Formula	Space group	Case	Functional	Remark	Result	expt.
cubic Hf₃N₄	-	neutral point defect Liᵢ, supercell of 28 atoms, under nitrogen-rich conditions	r²SCAN+rVV10	doubtful: it includes the strain energy of another functional's geometry	defect formation energy 4.1 eV	-
La₂GaAl₂As	Imm2, No. 44	neutral point defect La_Ga, 30-site supercell, all Δμ = 0 relative to the elemental phases	r2SCAN	-	defect formation energy 3.7 eV	-
ordered Ge₀.₅Si₀.₅O₂	P4̄2₁m, No. 113	(001) surface, slab thickness = 16.7 Å	PBE+D3(BJ)	-	IP 6.3 eV	-
Pb5S3Se2	R-3m	(11-20) surface, 6.3 Å film	PBEsol	-	surface energy γ 0.6 J m-2	-
C15 HfV₂	-	point defect W_Hf, 25% W doping	r2SCAN	-	cell parameter a 7.203 Å; mean dopant–neighbour distance over the 16 closest atoms 2.988 Å; lattice volume change on a per-atom basis -3.572 %	-
ordered ZnS₀.₇₅Se₀.₂₅	Cm, No. 8	(010) surface, slab thickness = 9.6 Å	PBEsol	-	IP 6.0 eV	-
marcasite-type OsP₂	Pnnm, No. 58	(010) surface, slab thickness = 11.8 Å	AM05	-	calculated bandgap energy 0.5 eV	bulk OsP2 (Pnnm): band gap 1.2 eV (powder, 300 K, optical reflectance)
SnSSe	Cm, No. 8	sheet, thickness of 2 layers	PET-OMat-S+D3(BJ) (machine-learned potential)	-	cleavage energy E_cl 0.4 J m-2	-
ordered AlP₀.₅As₀.₅	R3m, No. 160	-	SevenNet-0 (machine-learned potential)	-	bulk modulus K 83 GPa	-
CuCl	-	(110) film, approximately 9 Å thick, with F on the outermost Cl sites	PBEsol	-	IP 4.8 eV	-
TiFe	-	(110) film, about 8 Å thick, with Os for the outermost Fe	rev-vdW-DF2	-	calculated bandgap energy 0.0 eV	-
VSiC₂	P3m1, No. 156	(112̄0) surface, slab thickness = 6.2 Å	PBEsol	-	average distance from each atom to its closest neighbor 1.843 Å; slab thickness between the outermost nuclei 4.816 Å; shortest interatomic distance 1.791 Å	-
MgSiO₃	C2/m, No. 12	-	PBE	doubtful	hole effective mass m_h* harmonically averaged over directions 8.096 mₑ	-
Ta₂O₅	Cmmm, No. 65	(010) surface, slab thickness = 19.5 Å	HSE06@PBE	-	calculated E_g (direct) 3.854 eV	bulk Ta2O5 (Amm2): band gap 4.0 eV (powder, diffuse reflectance)
Cd₂PI	P3m1, No. 156	(112̄0) surface, slab thickness = 6.5 Å	PBE0@PBE	-	IP 6.2 eV	-
ordered HfSn₀.₅Si₀.₅O₄	I4̄m2, No. 119	neutral point defect Sn_Hf (4-fold site), supercell of 48 atoms	PBE	-	average outward displacement of the defect's nearest neighbors -0.038 Å; largest host-atom relaxation distance 0.101 Å	-
ordered GaAs₀.₅Sb₀.₅	P3m1, No. 156	-	PBEsol	-	atomic volume 26 A^3/atom	-
scheelite-type NaReO₄	-	point defect N_O, 6.25% N doping	SCAN	-	cell spin magnetic moment 1 Bohr magnetons; largest local spin magnetic moment μ_spin 0.532 Bohr magnetons	-
B2 ScAl	-	(110) surface, slab thickness = 7.1 Å	RPBE	-	density of states within about 0.2 eV of the Fermi energy 1.025 states/eV per atom	-
ordered GaAs₀.₂₅P₀.₇₅	P4̄3m, No. 215	-	PBE+D3(BJ)	-	atomic volume 21 A^3/atom	-
fct FePt	-	(110) surface, slab thickness = 11.4 Å	PBE	doubtful	degree of spin polarisation around E_F -62.05 %	-
Ti2SnO6	C222	-	PBE	-	mass density 2.677 g cm⁻³; average distance from each atom to its closest neighbor 1.832 Å; cell parameter a 5.787 Å; lattice parameter b 10.32 Å; unit-cell edge length c 6.447 Å; average distance from Ti to its 4 nearest neighbors 1.818 Å	-
MoFeB	P6̄2m, No. 189	-	PBE	-	calculated bandgap energy 0.0 eV	-
WO₂Br₂	Pmma, No. 51	sheet, thickness of 2 layers	rev-vdW-DF2	-	CBM depth below vacuum 6.3 eV	-